* CaBi2SiO6 (space group P21/m): r²SCAN volume 14.0 Å³/atom
* monoclinic InSe: r2SCAN+rVV10 mass density 6.04 g/cc, energy relative to competing phases 14 meV atom⁻¹, cohesive energy per atom 3.31 eV/atom [measured: InSe (rhombohedral, R3m): density = 5.59 g/cm³]
* Ni3BiN (space group P4/mmm): r2SCAN+rVV10 volume 14.3 Å³/atom
* Rb3SiTe3 (space group C2/m): HSE computed band-gap energy 2.55 eV
* MnCo2Ir (space group P4/mmm): r²SCAN maximum local magnetic moment 3.67 μB, magnitude of the spin polarization at the Fermi level 52 %, magnetic energy difference ΔE = E_other − EFM (lowest-energy other order) 138 meV per magnetic atom
* MgSc2WTe6 (space group P1): r2SCAN+rVV10 mass density 6.03 g/cc, energy relative to competing phases 51 meV atom⁻¹, cohesive energy per atom 4.28 eV/atom, electronic density of states at the Fermi level N(EF) 0.13 per eV per atom
* Nb3F2 (space group C2/m), no spin: r²SCAN volume 15.1 Å³/atom
* U3Si (space group P63/mmc): r²SCAN heat of formation -0.13 eV/atom [measured: U3Si (I4/mcm): formation enthalpy = -100 kJ/mol (fluorine bomb calorimetry)]
* B2O2S (space group C2): r2SCAN+rVV10 mass density 2.07 g/cc, energy relative to competing phases 47 meV atom⁻¹, cohesive energy per atom 6.11 eV/atom
* PdSiTeO6 (space group P312): r²SCAN bulk elastic modulus 162 GPa
* La2Mo2O7 (space group Fd-3m), j: 0.2, double counting: following, bands: r2scan, kelvin: 600: r2SCAN+DMFT at 600 K with J = 0.2 eV magnetic-ion contribution to the states at the poorer edge of the DMFT gap (0 if there is no gap or a wide band sets it) 0.00 %
* Lu3CuO5 (space group P-6m2): r²SCAN volume 14.5 Å³/atom
* W4Fe4Si3As (space group P-43m): r²SCAN bulk elastic modulus 248 GPa
* Ba5CAs2 (space group P21): r²SCAN mass density 4.51 g/cc, energy relative to competing phases -9 meV atom⁻¹, cohesive energy per atom 3.83 eV/atom
* BiCoMn2O6 (space group P21/c): r2SCAN+U+rVV10 (remark: the magnetic order is undecided) maximum local magnetic moment 3.37 μB, μ0M 0.00 T, magnetic energy difference ΔE = E_other − EFM (lowest-energy other order) -5 meV per magnetic atom
* fluorite-type SnO2: r2SCAN+rVV10 magnetic moment 0.00 μB per atom